Simulation summary

| Compound | Symmetry | Functional | Theoretical bandgap [eV] | experiment |
|---|---|---|---|---|
| Ni8CoRh15O32 | P-1, #2 | HSE06 | 2.55 | - |
| Zr3GaO | Cmcm, #63 | LDA | 0.00 | - |
| PtSnS | P213, #198 | HSE06 | 1.14 | - |
| CaCuN | P42/mmc, #131 | HSE06 | 1.38 | - |
| K2CO3 | P21/c | HSE06 | 5.96 | - |
| Tl3AsO4 (thallium(I) arsenate) | P63, #173 | HSE06 | 3.55 | - |
| Cu2MgSnS4 | I-4 | an optimally tuned hybrid with spin-orbit coupling | 1.62 | Cu2MgSnS4 (I-4): band gap 1.55 eV (film, optical absorption) |
| SrBeSbH | P3m1 | HSE06 | 1.96 | - |